Calculations on Y6Al2C in Fm-3m, cubic with r²SCAN yield an Y 4d PDOS at EF (states/eV/Y atom) of 1.06, an Al 3p PDOS at EF (states/eV/Al atom) of 0.051 and a C 2p PDOS at EF (states/eV/C atom) of 0.012.

Calculations on TaMo3 in Imma, orthorhombic with r²SCAN yield a number of electrons in occupied 5d states per Ta atom of 3.9, a centroid of the occupied Ta 5d PDOS (EF = 0) of -2.44 eV, a number of electrons in occupied 4d states per Mo atom of 5.2 and a centroid of the occupied Mo 4d PDOS (EF = 0) of -2.60 eV.

Calculations on LaPdSbO6 in P-31c, trigonal with r²SCAN yield a hole effective mass in the ab plane of 7.0 m₀ and a hole effective mass along [001] of 3.7 m₀.

Calculations on HfTiFe2Ir2Al2 in P-4m2, tetragonal with r²SCAN yield a shear modulus G of 136 GPa, a tensile modulus of 339 GPa, a ν of 0.25, a ρ_calc of 11.7 g cm⁻³, a bulk modulus (K) of 222 GPa and a Ranganathan–Ostoja-Starzewski anisotropy index of 0.01.

Calculations on Ti6Sn5 in Immm with r²SCAN yield a bandgap calculated with spin–orbit coupling (SOC) of 0.00 eV. Experimentally, Ti6Sn5 (P63/mmc) has a band gap of 0 eV (a metal, no gap).

With r2SCAN+U, we obtain for FeGeSbO6 in P4_2nm, tetragonal an electron eff. mass (ab plane) of 34 m₀ and an electron mass parallel to the c-axis of 1.8 m₀.

With r2SCAN+U, we obtain for CaMnSbO6 in P-31c, trigonal a shear modulus G of 46.4 GPa, a tensile modulus of 122 GPa, a ν of 0.32, a ρ_calc of 4.62 g cm⁻³, a bulk modulus (K) of 98.7 GPa and a Ranganathan–Ostoja-Starzewski anisotropy index of 0.72.

With r²SCAN, we obtain for ScMgSn3 in Pbcm, orthorhombic an average QTAIM charge of Sc of 1.42 e, an average QTAIM charge of Mg of 1.49 e and an average QTAIM charge of Sn of -0.97 e.